DFT results

Q: What does B3LYP give for RuIn₃ (P4₂/mnm)?
A: The calculated band-gap energy is 1.02 eV.

Task: estimate the PBE0 result for osmium digermanide (C2/m).
Answer: calculated min. direct gap 1.49 eV

In experiments on HfCo2 (Fd-3m), a = 6.898 Å (diffraction).
Task: estimate the r²SCAN result for cubic Laves phase HfCo₂.
Answer: cell parameter a 6.890 Å

Q: What does PBEsol give for cesium chromate (Pnma)?
A: The calculated min. direct gap is 3.19 eV.

Task: estimate the rev-vdW-DF2 result for diiron arsenide (P4/nmm).
Answer: E_f -0.07 eV atom⁻¹

In experiments on Ti2O3 (R-3c), the formation enthalpy is -1520.9 kJ/mol (β, 298 K).
Task: estimate the BEEF-vdW result for corundum-type titanium(III) oxide.
Answer: E_f -2.88 eV atom⁻¹

Q: What does HSEsol give for nickel niobate (Pbcn)?
A: The net spin moment is 0.22 Bohr magnetons per atom.

When Bi2Fe4O9 (Pbam) is measured, the volume is 13.43 Å³/atom (diffraction).
Q: What does r²SCAN give for Bi2Fe4O9 (Pbam)?
A: The volume per atom is 13.6 A^3/atom.

Task: estimate the B3LYP result for jamesonite (Pb₄FeSb₆S₁₄) (remark: it relaxed far from the starting structure).
Answer: local spin moment on Fe 3.49 μ_B

Q: What does HSEsol give for W₅B₂₁ (P6₃/m)?
A: The cell parameter a is 8.921 Å and the unit-cell parameter c is 6.291 Å.

Q: What does RPBE give for cubic double perovskite barium zinc tungstate?
A: The high-frequency relative permittivity is 4.86.

Experiment gives CaGeO3 (Pnma) a bulk modulus of 194 GPa (orthorhombic perovskite, single crystal, high-pressure single-crystal X-ray diffraction).
Q: What does r²SCAN give for calcium metagermanate perovskite (Pnma)?
A: The K_0 is 199 GPa.

Task: estimate the LAK result for cesium tetrachloromercurate (Pnma).
Answer: calculated min. direct gap 3.35 eV

Q: What does HSE06 give for Cs₂Hg₃I₈ (Cm) (remark: it relaxed far from the starting structure)?
A: The E_f is -0.85 eV atom⁻¹.

In experiments on CaSe (Fm-3m), the refractive index is 2.274 (B1, at 589 nm).
Q: What does PBE0 give for rock-salt calcium selenide (remark: of the electrons alone, at long wavelengths)?
A: The index of refraction (n) is 2.22 and the refractive index anisotropy (Δn) is 0.000.

Task: estimate the r2SCAN with independent particles and HSE06's gap, where absorption reaches 1 per μm result for Na₂Be₄(B₂O₅)(BO₃)₂ (P1) (on the r2SCAN structure).
Answer: calculated optical gap E_opt 7.64 eV